First-principles data

rhombohedral Co2Ni2Al3 (R-3m); MEAM (force field); Hill-averaged shear modulus GH: 60.57 GPa; VRH Young's modulus: 159.9 GPa; second-order elastic constant C11: 216.4 GPa; second-order elastic constant C12: 90.00 GPa; second-order elastic constant C13: 126.0 GPa; second-order elastic constant C33: 220.7 GPa
Pt2Cu3 (R-3m); MEAM (force field); Hill-averaged shear modulus GH: 55.45 GPa; VRH Young's modulus: 151.6 GPa; second-order elastic constant C11: 299.1 GPa; second-order elastic constant C12: 159.1 GPa; second-order elastic constant C13: 143.1 GPa; second-order elastic constant C33: 235.6 GPa
cubic AgAl5Se8 (F-43m); MACE-MPA-0+D3(BJ) (machine-learned potential); Hill-averaged shear modulus GH: 21.36 GPa; VRH Young's modulus: 58.62 GPa; second-order elastic constant C11: 89.53 GPa; second-order elastic constant C12: 70.09 GPa; second-order elastic constant C44: 35.90 GPa; Poisson's ratio (Hill): 0.372
rhombohedral SrTiO3 (R3m); MACE-MPA-0+D3(BJ) (machine-learned potential); Hill-averaged shear modulus GH: 75.75 GPa; VRH Young's modulus: 193.0 GPa; relative energy E_rel (reference: Pm-3m structure): -0.28 meV/atom; Poisson's ratio (Hill): 0.274; polycrystalline longitudinal elastic wave velocity vl: 6.938 km/s; polycrystalline transverse sound velocity: 3.873 km/s; vs observed: SrTiO3 (Pm-3m): Young's modulus 285 GPa; SrTiO3 (cubic perovskite, Pm-3m): shear modulus 117 GPa; SrTiO3 (perovskite, Pm-3m): longitudinal speed of sound 8.03 km/s (isotropic aggregate value); SrTiO3 (perovskite, cubic, Pm-3m): Poisson's ratio 0.226 (298 K, Hill average of single-crystal constants, ultrasonic pulse), transverse speed of sound 4.778 km/s (298 K, Hill average of single-crystal constants, ultrasonic pulse)
monoclinic PtCoNi2Si4 (Pm); SevenNet-0 (machine-learned potential) (remark: doubtful: it relaxed to a cell whose proportions differ from the given one's by over 8%); Hill-averaged shear modulus GH: 45.43 GPa; VRH Young's modulus: 125.2 GPa
monoclinic MnNbGe2 (P21); PET-OMat-S (machine-learned potential); Hill-averaged shear modulus GH: 60.78 GPa; VRH Young's modulus: 157.2 GPa
Sc2CoMoO6 (C2/m); SevenNet-l3i5 (machine-learned potential); Hill-averaged shear modulus GH: 35.99 GPa; VRH Young's modulus: 93.32 GPa; Poisson's ratio (Hill): 0.296; polycrystalline longitudinal elastic wave velocity vl: 5.213 km/s; polycrystalline transverse sound velocity: 2.804 km/s; elastic-constant Debye temperature TD: 403.1 K
NiF2 (P42/mnm), on the lattice of MnF2; SevenNet-l3i5 (machine-learned potential); Hill-averaged shear modulus GH: 28.07 GPa; VRH Young's modulus: 72.98 GPa; Poisson's ratio (Hill): 0.300; polycrystalline longitudinal elastic wave velocity vl: 5.031 km/s; polycrystalline transverse sound velocity: 2.689 km/s; elastic-constant Debye temperature TD: 372.9 K; vs observed: unstrained NiF2 (rutile, P42/mnm): shear modulus 45.9 GPa (300 K, Hill average from single-crystal elastic constants, ultrasonic pulse), Poisson's ratio 0.331 (300 K, Hill average from single-crystal elastic constants, ultrasonic pulse), longitudinal speed of sound 6.147 km/s (300 K, isotropic Hill average from single-crystal elastic constants, ultrasonic pulse), transverse speed of sound 3.088 km/s (300 K, isotropic Hill average from single-crystal elastic constants, ultrasonic pulse), Debye temperature 461.9 K (300 K, from elastic constants, from Hill average sound velocities at room temperature, ultrasonic pulse)
Mn2FeSb (F-43m); MACE-MPA-0 (machine-learned potential); Hill-averaged shear modulus GH: 57.58 GPa; VRH Young's modulus: 149.1 GPa; second-order elastic constant C11: 151.6 GPa; second-order elastic constant C12: 105.8 GPa; second-order elastic constant C44: 104.8 GPa; Poisson's ratio (Hill): 0.295
Ti6VC2N5 (R3m); PET-OMat-S (machine-learned potential); Hill-averaged shear modulus GH: 164.6 GPa; VRH Young's modulus: 409.0 GPa; second-order elastic constant C11: 476.6 GPa; second-order elastic constant C12: 153.5 GPa; second-order elastic constant C13: 164.9 GPa; second-order elastic constant C33: 461.8 GPa
HfS2 (P-3m1), on the lattice of HfSe2; optB88-vdW; Hill-averaged shear modulus GH: 15.58 GPa; VRH Young's modulus: 34.65 GPa; second-order elastic constant C11: 107.5 GPa; second-order elastic constant C12: 12.48 GPa; second-order elastic constant C13: -2.56 GPa
monoclinic ordered AlP0.2As0.6Sb0.2 (Cm); GFN1-xTB (tight binding); Hill-averaged shear modulus GH: 27.75 GPa; VRH Young's modulus: 73.35 GPa; Poisson's ratio (Hill): 0.322; Vickers hardness (empirical model): 4.189 GPa; polycrystalline longitudinal elastic wave velocity vl: 5.247 km/s; polycrystalline transverse sound velocity: 2.689 km/s
beta-LiPb (Pm-3m); PET-OMAD-S (machine-learned potential); Hill-averaged shear modulus GH: 12.98 GPa; VRH Young's modulus: 34.50 GPa; second-order elastic constant C11: 50.35 GPa; second-order elastic constant C12: 25.33 GPa; second-order elastic constant C44: 13.30 GPa; Poisson's ratio (Hill): 0.329
cubic GeTe (Fm-3m); DFT (PBEsol); Hill-averaged shear modulus GH: 45.78 GPa; VRH Young's modulus: 108.2 GPa; second-order elastic constant C11: 174.1 GPa; second-order elastic constant C12: -2.25 GPa; second-order elastic constant C44: 28.57 GPa; Poisson's ratio (Hill): 0.181; vs observed: GeTe (R3m): shear modulus 23.4 GPa (ultrasonic pulse-echo time of flight), Poisson's ratio 0.27 (resonant ultrasound spectroscopy at room temperature); GeTe (rhombohedral, R3m): Young's modulus 58.5 GPa (ceramic, 300 K, derived from ultrasonic sound velocities)
cubic SiC7 (P-43m); DFT-LDA; Hill-averaged shear modulus GH: 365.9 GPa; VRH Young's modulus: 821.1 GPa; second-order elastic constant C11: 765.9 GPa; second-order elastic constant C12: 160.0 GPa; second-order elastic constant C44: 415.1 GPa
tetragonal ZnTiCo6C2 (P4/mmm); DFT (PBEsol); Hill-averaged shear modulus GH: 118.6 GPa; VRH Young's modulus: 308.3 GPa; second-order elastic constant C11: 486.9 GPa; second-order elastic constant C12: 144.8 GPa; second-order elastic constant C13: 145.5 GPa; second-order elastic constant C33: 467.8 GPa